crystal & symmetry & case & lab value & theory & V/N [Å³ per atom] \\
\hline
cubic BAs & F-43m & +1% biaxial strain in the (001) plane & unstrained BAs (F-43m): volume = 13.63 Å³/atom (diffraction) & GFN1-xTB (tight binding) & 13.2 \\
LuSi2NbO8 & I-4m2 & - & - & GGA-PBEsol & 10.7 \\
AlGaIn2SbAs3 & Pmm2 & -2% uniaxial strain along [010] & - & GGA-PBEsol & 26.5 \\
defect chalcopyrite mercury selenogallate & - & -1.5% uniaxial strain along [001] & - & CHGNet 0.3.0+D3(BJ) (machine-learned potential) & 25.4 \\
MoW2GeSi5 & Cm & - & - & GGA-PBEsol & 13.6 \\
V9Au2Al & Pmmm & - & - & GGA-PBE & 14.2 \\
ordered Sn0.25Ge0.75O2 & C2/m & - & - & rigid-ion Morse (force field) & 10.0 \\
Hf2SrPbO6 & P-6m2 & - & - & r²SCAN & 15.4 \\
B1 hafnium mononitride & - & - & volume = 11.53 Å³/atom (diffraction) & PET-OMat-S (machine-learned potential) & 11.6 \\
TiZn2GeO6 & R3 & - & - & GGA-PBEsol & 9.9 \\
TiZr2HfO8 & Amm2 & at 12 GPa & - & GGA-PBE & 10.5 \\
AgNi2Ti & Fm-3m & - & - & EAM (force field) & 14.5 \\
MoCoTa & P3m1 & - & - & MACE-MPA-0 (machine-learned potential) & 14.8 \\
Zn2Be2S3Se & P3m1 & - & - & GGA-PBE & 18.1 \\
AgCsO & I4/mmm & -1% biaxial strain in the (001) plane & unstrained AgCsO (I4/mmm): volume = 26.96 Å³/atom (diffraction) & PET-MAD-S 1.6 (machine-learned potential) & 26.8 \\
WSeS & P-6m2 & - & - & PBE+D3(BJ) & 18.6 \\
scheelite strontium tungsten oxide & - & at 6 GPa & - & PET-OMAD-S (machine-learned potential) & 13.4 \\
TaNbRu2 & P4/mmm & -2.4% biaxial strain in the (001) plane & - & GGA-PBE & 15.8 \\
Si3Ge2Sn & P3m1 & +1% biaxial strain in the (0001) plane & - & PET-MAD-S 1.6 (machine-learned potential) & 23.6 \\
Co2FeCrN4 & Cm & -1% biaxial strain in the (001) plane & - & r²SCAN & 9.5 \\
Pb2SeS & P4mm & - & - & vdW-DF & 30.9 \\
NbPb2LaO6 & P4/mmm & - & - & r²SCAN & 16.2 \\
Cs2RbInF6 & Fm-3m & - & - & GGA-PBEsol & 20.9 \\
ordered ReS1.25Te0.75 & Pm & - & - & vdW-DF-cx & 20.2 \\
Heusler Co2MnTi & Fm-3m & - & - & SevenNet-l3i5 (machine-learned potential) & 12.5 \\
Sn8Pd3Au5 & P-3m1 & - & - & GGA-PBE & 22.9 \\
germanium (Ge) & - & - & volume = 22.64 Å³/atom (298 K, diffraction) & Tersoff (force field) & 22.6 \\
WMoS2Se2 & P3m1 & - & - & PET-OMAD-S+D3(BJ) (machine-learned potential) & 17.5 \\
SbGaSe2Te & P3m1 & - & - & r2SCAN+D3(BJ) & 26.1 \\
Mg3Sn & Pm-3m & - & - & MACE-MPA-0 (machine-learned potential) & 22.5 \\
V2ZrMoSi4 & Pmm2 & - & - & PET-OMat-S (machine-learned potential) & 15.0 \\
ordered Hf0.25Zr0.75O2 & P-4m2 & -0.8% biaxial strain in the (001) plane & - & rev-vdW-DF2 & 11.1 \\